Simulation summary

When Heusler Pd2HfAl is calculated with vdW-DF-cx, the energy of formation is -0.83 eV/atom.

When alpha-Zn3P2 in P4_2/nmc, no. 137 is calculated with r2SCAN, the volume is 18.3 Å³/atom. Experiment gives it a volume of 18.59 Å³/atom (diffraction).

When ErSi in Cmcm is calculated with HSE06+D3, the energy of formation is -1.00 eV/atom.

We ran PBE+D3 on NaCl-type SrTe and found that its energy of formation is -1.77 eV/atom.